Simulation summary

According to PBEsol, Sr₂TiSnO₆ in P4/mmm (at 4 GPa) has a theoretical smallest direct gap of 3.116 eV. In the lab, GaSb (P63mc) shows a band gap of 0.84 eV (nanostructure, monochromated valence EELS onset). According to HSE06, 2H-GaSb (at 2 GPa) has a theoretical smallest direct gap of 0.825 eV. At the HSE06@PBE level, BaSrZr2O6 in R3m (+2.25% biaxial strain in the (0001) plane, other dimensions held) shows a theoretical smallest direct gap of 5.028 eV. According to GW (G0W0@PBE), InGa₂P₃ in P3m1 (-1% uniaxial strain along [0001]) has a theoretical smallest direct gap of 1.803 eV.